Er2FeSi2 (C2/m): theory against experiment

### Volume
| source | value | notes |
|---|---|---|
| measured | 18.53 Å³/atom | diffraction |
| DFT (r2SCAN) | 18.71 Å³/atom | calculated |